crystal & symmetry & case & method & remark & result & observed \\
\hline
Cd2HgTe3 & Cmc21 & - & HSEsol & - & calculated E_gap 1.02 eV & - \\
BiSbOS2 & P4/nmm & P substituting for S (1-fold site), 12.5% P & PBEsol+SOC & doubtful & total spin moment ms of the cell 0.247 μ_B; largest on-site spin moment 0.049 μ_B & - \\
Ni2Co2Pt4Mn & Immm, no. 71 & - & r²SCAN & - & calculated E_gap 0.00 eV & - \\
Y2SSeH2 & P-3m1, no. 164 & neutral H vacancy, 54-atom host supercell, chemical potentials taken from the elemental phases & PBEsol & - & defect formation enthalpy ΔHf 1.06 eV & - \\
Mo4W2Nb3 & P-3m1, no. 164 & - & r²SCAN+SOC & - & average DOS within approximately ±0.4 eV of the Fermi level 0.499 states/eV per atom & - \\
Tb2Ba3O5Cl2 & I4/mmm, no. 139 & - & HISS & - & calculated E_gap (HOMO-LUMO) 4.791 eV; largest on-site spin moment 5.849 μ_B & - \\
CsRbZn2P2 & P-3m1 & - & PET-OMAD-S (machine-learned potential) & - & bulk modulus B0 38 GPa & - \\
AlCr6P & Pm-3, no. 200 & - & HSE06 & - & average DOS within approximately ±0.4 eV of the Fermi level 0.487 states/eV per atom & - \\
Zn5Ag5Sr2 & Pmmm, no. 47 & Ca substitutional on Sr (next to 10 Ag and 8 Zn), 1 of 4 replaced & HSE06 & - & average DOS within approximately ±0.4 eV of the Fermi level 0.386 states/eV per atom & - \\
Co2HfP2 & P-3m1, no. 164 & neutral Co vacancy, 30-atom host supercell, chemical potentials taken from the elemental phases & PBEsol & - & defect formation enthalpy ΔHf 1.45 eV & - \\
D019 WCo3 & P63/mmc & - & MACE-MPA-0 (machine-learned potential) & - & mean atomic volume 11.6 Å³ per atom & volume = 11.69 Å³/atom (diffraction) \\
Zn3AuCa & Cmcm, no. 63 & (110)-oriented surface, 5.1 Å thin film & PBEsol & - & surface energy per unit area 0.84 J/m² & - \\
Ni2Cr & I4/mmm, no. 139 & neutral Ni vacancy, 27-atom host supercell & HSE12 & - & average DOS within approximately ±0.4 eV of the Fermi level 0.614 states/eV per atom & - \\
In4Zn3La2Mg & P-4m2, no. 115 & neutral In vacancy (site 1 of 3), 30-atom host supercell, chemical potentials taken from the elemental phases & HSE06 & doubtful: it includes the strain energy of another functional's geometry & defect formation enthalpy ΔHf 1.56 eV & - \\
Ti2TeSe6 & C2/m, no. 12 & nanosheet, number of layers: 2 & LDA & - & E_vac − E_VBM 5.59 eV & - \\
TiNiLa2O6 & R-3, no. 148 & - & r²SCAN & not the ground state; doubtful & average electron effective mass 1.23 m0 & - \\